Simulation summary

Crystal & Symmetry & System & experiment & Theory & Result \\
\hline
CoNi$_2$Si$_6$ & P$\bar{3}$m1 & As$_{Si}$ (next to 3 Co, 1 Ni and 6 Si), 1 in 24 & - & DFT-PBEsol & substitution energy E$_{sub}$ 1.12 eV \\
Ti$_3$Hf$_2$C$_2$N$_3$ & R3m & - & - & DFT-PBE & electronic DOS in a window of about ±0.4 eV centered on the Fermi energy 0.303 states/eV per atom \\
Hg3ZnSe2TeS & Pm & - & - & DFT-PBEsol & ω$_{max}$(Γ) of the simulation cell 248.7 cm⁻¹; mixing enthalpy with respect to Pm Hg$_3$ZnSe$_2$Te$_2$ and Pm Hg$_3$ZnSe$_2$S$_2$ 17.58 meV per atom \\
ordered W$_{0.5}$Mo$_{0.5}$N & Imm2 & - & - & DFT-PBEsol & unit-cell parameter a 2.847 angstrom; cell parameter along the b axis 5.703 angstrom; c lattice constant 4.934 angstrom; ρ$_{calc}$ 12.76 g/cm3; mean nearest-neighbour (NN) spacing 2.157 angstrom; minimum distance between any two atoms 2.157 angstrom \\
ThCr2Si2-type BaPd2As2 & I4/mmm & - & a = 4.489, c = 10.322 Å (ThCr2Si2-type tetragonal, single crystal, 300 K, powder X-ray diffraction) & DFT-PBE & unit-cell parameter a 4.523 angstrom; c lattice constant 10.64 angstrom \\
SnPtTe$_4$ & P2/m & - & - & optB88-vdW & electronic DOS in a window of about ±0.4 eV centered on the Fermi energy 0.391 states/eV per atom \\
Zr$_4$CN$_3$ & P2/m & Se$_{N}$ (site 1 of 3), 1 in 12 & - & DFT-PBEsol & electronic DOS in a window of about ±0.4 eV centered on the Fermi energy 0.267 states/eV per atom \\
HfTiSi2 & Pmc21 & (010) surface, 10.2 Å film & - & DFT-PBEsol & work function φ 3.99 eV \\
ordered Sn$_{0.5}$Ge$_{0.5}$S$_2$ & P3m1 & In$_{Sn}$, 1 in 4 & - & PBE+D3(BJ) & total spin magnetic moment of the cell 0.943 μ_B; highest spin moment of any atom 0.073 μ_B \\
NaLiSeS & P3m1 & - & - & PBE+D3(BJ) & hole eff. mass (directional harmonic avg.) 1.339 mₑ \\
ZrGeSi$_4$N$_8$ & C2/m & neutral V$_{Zr}$, 56-atom cell & - & DFT-PBEsol & mean outward relaxation of the nearest neighbours around the defect -0.051 angstrom; greatest distance moved by any host atom 0.188 angstrom \\
PtSeS & - & atomically thin sheet & - & LAK & conduction band minimum below the vacuum level 4.53 eV \\